Calculated properties

TiRu2In in P4/mmm | PET-MAD-S 1.6 (machine-learned potential) | C44: 66.50 GPa | νH: 0.290 | polycrystalline longitudinal elastic wave velocity vl: 5.401 km/s | polycrystalline transverse sound velocity: 2.939 km/s | θD from elastic constants: 391.2 K
Cu2AuIn2 in P3m1, +1% biaxial strain in the (10-10) plane | PBEsol | cell volume per atom: 17.7 Å3/atom
LaNdB8C4 in I4/mmm | PET-OMat-S (machine-learned potential) (remark: not the ground state) | E_f: 0.01 eV/atom
CuSbBr4 in P2/m | PBE | calculated direct gap Eg,dir: 0.851 eV
InAgO in Cmme | PW91 | cell volume per atom: 18.9 Å3/atom
Cs2Cd2Br3F3 in R-3m | PBEsol | calculated energy gap: 0.69 eV
4H-SiC, +2.4% biaxial strain in the (0001) plane, other dimensions held | PBE (remark: without LO-TO splitting) | highest Γ-point phonon frequency: 867 cm-1; vs expt.: unstrained SiC (3C (zinc blende), F-43m): highest zone-centre phonon 797.5 cm⁻¹ (292 K, FTIR reflectance)
Cd2HgF6 in P-3m1, -3% biaxial strain in the (0001) plane | PBEsol | conduction-band effective mass: 0.39 m0
Y2Fe15Ga2 in R-3m | PBE | E_f: -0.06 eV/atom
InGa5As6 in P3m1 | GFN1-xTB (tight binding) | Hill shear modulus: 27.32 GPa | E_VRH: 70.96 GPa | C11: 97.79 GPa | C12: 41.42 GPa | C13: 31.75 GPa | C33: 124.4 GPa
In2GaAlN4 in P3m1, -2.4% uniaxial strain along [0001] | GFN1-xTB (tight binding) | E_strained − E_unstrained: 3.536 meV atom⁻¹ | uniaxial tensile stress (negative in compression): -3.112 GPa
AuAg in Pm-3m | WC (remark: doubtful) | Fermi-surface average of vF: 11.21 10⁵ m/s
Ti4CN in I-4m2, +0.5% biaxial strain in the (001) plane | GFN1-xTB (tight binding) | cell volume per atom: 12.5 Å3/atom
hexagonal GaN, +1% uniaxial strain along [11-20] | PBEsol | low-frequency dielectric constant: 10.5; vs expt.: unstrained GaN (hexagonal, P63mc): static permittivity 9 (298 K)
TaTiSi2 in Cmmm, +1.6% biaxial strain in the (010) plane, other dimensions held | PET-OMAD-S (machine-learned potential) (remark: without LO-TO splitting) | highest Γ-point phonon frequency: 356 cm-1
Y2Ni2O3S3 in P-4m2 | CHGNet 0.3.0 (machine-learned potential) | wavenumber of the lowest-lying optical phonon at the Brillouin zone centre (negative if imaginary): -86.92 cm-1